First-principles data

Pb5Hf4ZrO15 (No. 35) / PBE / longest center-to-vertex distance in the Zr coordination polyhedron: 2.264 Å
InPS4 (I-4) / r2SCAN / mean atomic volume: 24.9 A^3/atom; vs expt.: volume = 23.87 Å³/atom (diffraction)
PtCoGeSi (No. 26), -1.5% [100] uniaxial strain / revPBE / electronic DOS in a window of about ±0.2 eV centered on the Fermi energy: 0.285 states/eV per atom
NbW2CN2 (No. 187) / PBEsol / mean atomic volume: 10.3 A^3/atom
CdCl2-type CoCl2 (R-3m), +0.8% uniaxial strain along [11-20] / r2SCAN+rVV10 / maximum site-projected spin moment: 2.617 μB; vs expt.: unstrained CoCl2 (rhombohedral, R-3m): ordered moment = 3.1 μB (for Co, neutron diffraction)
CdRuPBi (No. 160) / PET-OMAD-S (machine-learned potential) / formation energy from the elements: 0.02 eV per atom
BaSrHf2O6 (Fm-3m), -3.6% biaxial strain in the (001) plane / PBE / mean atomic volume: 13.9 A^3/atom
cubic perovskite SrNbO3 (Pm-3m) / PBEsol / cell length a: 4.018 Å / ρ_calc: 5.850 g/cm3 / mean nearest-neighbour (NN) spacing: 2.175 Å / shortest bond length from Sr to its first coordination sphere: 2.841 Å / longest center-to-vertex distance in the Sr coordination polyhedron: 2.841 Å; vs expt.: a = 4.023 Å (cubic perovskite)
Mg3ZnO4 (No. 65) / PBEsol / lowest zone-center optical phonon frequency (negative if imaginary): 156.4 cm^-1
MnGa4 (No. 229), -3% [111] uniaxial strain / SevenNet-0 (machine-learned potential) / strain energy Es: 4.511 meV atom⁻¹ / longitudinal stress in uniaxial tension (+) or compression (−): -2.858 GPa
NaTiNBr (R3m), +3% biaxial strain in the (0001) plane, other dimensions held / SCAN / net magnetic moment μ: 0.25 μB per atom
InB3Sb4 (R3m) / HSE03 / calculated energy band gap: 0.00 eV
Sr2BiNbO6 (Amm2) / PBEsol / Hill-averaged shear modulus GH: 10.59 GPa / E_VRH: 29.19 GPa / ν (Hill average): 0.379 / isotropic aggregate VP: 3.608 km s⁻¹ / shear sound speed (polycrystalline): 1.595 km s⁻¹
W2Mo2S3Se5 (No. 156), (0001) plane strained biaxially by -1.6% / PBE+D3(BJ) / strain energy Es: 7.754 meV atom⁻¹ / mean in-plane stress (negative in compression): -4.179 GPa
Cr2Zn9Si3 (No. 164) / PBE / net magnetic moment μ: 0.00 μB per atom
Hf3SnO8 (Pmm2), +2% uniaxial strain along [100] / LDA / calculated energy band gap: 2.41 eV
yttrium niobate (No. 125) / PBEsol / mean atomic volume: 11.9 A^3/atom; vs expt.: YNbO4 (C2/c): volume = 12.22 Å³/atom (diffraction)
RbGeBr2I (No. 123), under an applied pressure of 2 GPa / PET-MAD-S 1.6 (machine-learned potential) / mean atomic volume: 33.3 A^3/atom
ZnCoNiO4 (No. 74) / PET-OMat-S (machine-learned potential) (remark: without LO-TO splitting) / maximum zone-center phonon frequency (no LO-TO splitting): 637 cm^-1
MgLu2Al (No. 225) / PBEsol / incompressibility: 63 GPa
CuPt-ordered InGaAs2, (0001) plane strained biaxially by -1.5%, remaining dimensions unchanged / PET-OMAD-S (machine-learned potential) / strain energy Es: 5.195 meV atom⁻¹ / mean in-plane stress (negative in compression): -2.219 GPa
ScPb2NbO6 (No. 25), (010) plane strained biaxially by -4.5%, remaining dimensions unchanged / B3LYP / calculated energy band gap: 3.83 eV; vs expt.: unstrained ScPb2NbO6 (alloy, Pm-3m): band gap = 3.2 eV (optical absorption edge)
BaAlSiH (No. 156), (10-10) plane strained biaxially by +3% / HSE06@PBE / calculated energy band gap: 1.04 eV
CrNbCN (No. 160) / PBEsol / ħω_p,c: 3.531 eV / product of resistivity and electron mean free path, averaged over directions: 12.54 10⁻¹⁶ Ω m² / ρλ perpendicular to the c-axis: 10.88 10⁻¹⁶ Ω m² / ρλ along the c-axis: 18.02 10⁻¹⁶ Ω m²
Fe2Ga (No. 65) / PBE / electronic DOS in a window of about ±0.4 eV centered on the Fermi energy: 0.731 states/eV per atom / maximum site-projected spin moment: 2.124 μB
MnSeTe (No. 14), uniaxial ε_[001] = +2.4%, ε⊥ = 0 / PBEsol / net magnetic moment μ: 0.34 μB per atom
LaHfNO2 (No. 51), under an applied pressure of 9 GPa / r2SCAN / cell length a: 5.836 Å / lattice constant b: 3.917 Å / lattice parameter c: 5.862 Å / ρ_calc: 9.007 g/cm3 / mean nearest-neighbour (NN) spacing: 2.123 Å / shortest bond length from O to its first coordination sphere: 2.005 Å
TaNb3C4 (No. 65) / MACE-MPA-0 (machine-learned potential) / mean atomic volume: 11.4 A^3/atom
CdHg3S4 (P3m1) / SevenNet-0 (machine-learned potential) / formation energy from the elements: -0.26 eV per atom
BaSrRu2O6 (Imm2), -1% biaxial strain in the (001) plane / LDA / longest center-to-vertex distance in the Ru coordination polyhedron: 1.965 Å / (001) out-of-plane strain: 0.879 %
SnMoSe4 (No. 164) / rev-vdW-DF2 / formation energy from the elements: -0.29 eV per atom
WZr2TiSi4 (No. 6) / SevenNet-0 (machine-learned potential) (remark: without LO-TO splitting) / maximum zone-center phonon frequency (no LO-TO splitting): 382 cm^-1